* barium strontium chloride BaSr₃Cl₈ (Pm3̄m, #221): PET-MAD-S 1.6 (machine-learned potential) Tr(κL)/3 at 300 K 1.766 W m⁻¹ K⁻¹, orientation-averaged phonon thermal conductivity at 300 K for isotopically pure material 1.774 W m⁻¹ K⁻¹
* Ga2Al3N5 (Imm2), at 5 GPa: PET-OMat-S (machine-learned potential) Tr(κL)/3 at 300 K 101.1 W m⁻¹ K⁻¹, orientation-averaged phonon thermal conductivity at 300 K for isotopically pure material 107.1 W m⁻¹ K⁻¹
* NaBeAs (P63/mmc): r2SCAN meta-GGA Tr(κL)/3 at 300 K 12.58 W m⁻¹ K⁻¹, κ_lat ⊥ c at 300 K 17.29 W m⁻¹ K⁻¹, c-axis lattice thermal conductivity at 300 K 3.160 W m⁻¹ K⁻¹, orientation-averaged phonon thermal conductivity at 300 K for isotopically pure material 12.58 W m⁻¹ K⁻¹
* InSe (Pnnm): PET-MAD-S 1.6 (machine-learned potential) Tr(κL)/3 at 300 K 4.888 W m⁻¹ K⁻¹, orientation-averaged phonon thermal conductivity at 300 K for isotopically pure material 4.961 W m⁻¹ K⁻¹ [experiment: InSe (R3m): thermal conductivity = 8.5 W/(m K) (in the basal plane, 295 K, beam-offset time-domain thermoreflectance)]
* magnesium cadmium oxide Mg₂CdO₃ (P3̄m1, #164), at 2 GPa: PET-OMat-S (machine-learned potential) Tr(κL)/3 at 300 K 8.470 W m⁻¹ K⁻¹, κ_lat ⊥ c at 300 K 9.420 W m⁻¹ K⁻¹, c-axis lattice thermal conductivity at 300 K 6.569 W m⁻¹ K⁻¹, orientation-averaged phonon thermal conductivity at 300 K for isotopically pure material 8.713 W m⁻¹ K⁻¹
* gallium aluminum phosphide Ga₂AlP₃ (I4̄m2, #119), at 3 GPa: PET-OMat-S+D3(BJ) (machine-learned potential) Tr(κL)/3 at 300 K 50.13 W m⁻¹ K⁻¹, κ_lat ⊥ c at 300 K 54.07 W m⁻¹ K⁻¹, orientation-averaged phonon thermal conductivity at 300 K for isotopically pure material 51.53 W m⁻¹ K⁻¹
* 4H-zinc sulfide: PET-OMAD-S (machine-learned potential) Tr(κL)/3 at 300 K 36.80 W m⁻¹ K⁻¹, κ_lat ⊥ c at 300 K 37.95 W m⁻¹ K⁻¹, c-axis lattice thermal conductivity at 300 K 34.48 W m⁻¹ K⁻¹, orientation-averaged phonon thermal conductivity at 300 K for isotopically pure material 41.52 W m⁻¹ K⁻¹ [experiment: ZnS (F-43m): thermal conductivity = 27 W/(m K) (m-ZnS grade); ZnS (wurtzite, P63mc): thermal conductivity = 27 W/(m K) (in the basal plane); ZnS (zincblende, F-43m): thermal conductivity = 26.4 W/(m K) (273 K, natural mineral)]
* alpha-LiAlO2 (R-3m): DFT (PBEsol) Tr(κL)/3 at 300 K 24.23 W m⁻¹ K⁻¹, κ_lat ⊥ c at 300 K 31.29 W m⁻¹ K⁻¹, c-axis lattice thermal conductivity at 300 K 10.10 W m⁻¹ K⁻¹, orientation-averaged phonon thermal conductivity at 300 K for isotopically pure material 25.25 W m⁻¹ K⁻¹ [experiment: LiAlO2 (P41212): thermal conductivity = 13.5 W/(m K) (300 K, experimental value quoted from Ortiz et al.)]
* full-Heusler TaFe₂Al (Fm3̄m, #225), at 4 GPa: PET-MAD-S 1.6+D3(BJ) (machine-learned potential) Tr(κL)/3 at 300 K 44.04 W m⁻¹ K⁻¹, orientation-averaged phonon thermal conductivity at 300 K for isotopically pure material 44.81 W m⁻¹ K⁻¹
* monoclinic ZrO2 (P21/c), at 10 GPa: PET-OMAD-S (machine-learned potential) Tr(κL)/3 at 300 K 15.55 W m⁻¹ K⁻¹, orientation-averaged phonon thermal conductivity at 300 K for isotopically pure material 15.78 W m⁻¹ K⁻¹ [experiment: ZrO2 (monoclinic, P21/c): thermal conductivity = 7.1 W/(m K) (ceramic, 298 K, undoped)]
* MgAg₂SiSe₄ (I4̄, #82): r2SCAN meta-GGA (remark: doubtful: two programs disagree under PBEsol) Tr(κL)/3 at 300 K 0.569 W m⁻¹ K⁻¹, c-axis lattice thermal conductivity at 300 K 0.544 W m⁻¹ K⁻¹, orientation-averaged phonon thermal conductivity at 300 K for isotopically pure material 0.574 W m⁻¹ K⁻¹
* trigonal selenium (P3₁21, #152), +4.5% biaxial strain in the (0001) plane: PET-OMat-S+D3(BJ) (machine-learned potential) Tr(κL)/3 at 300 K 1.575 W m⁻¹ K⁻¹, κ_lat ⊥ c at 300 K 0.690 W m⁻¹ K⁻¹, c-axis lattice thermal conductivity at 300 K 3.347 W m⁻¹ K⁻¹, orientation-averaged phonon thermal conductivity at 300 K for isotopically pure material 1.608 W m⁻¹ K⁻¹ [experiment: unstrained Se (P3121): thermal conductivity = 2 W/(m K) (298 K); unstrained Se (gray (trigonal), P3121): thermal conductivity = 1.31 W/(m K) (in the basal plane, 298 K), thermal conductivity = 4.52 W/(m K) (along c, 298 K)]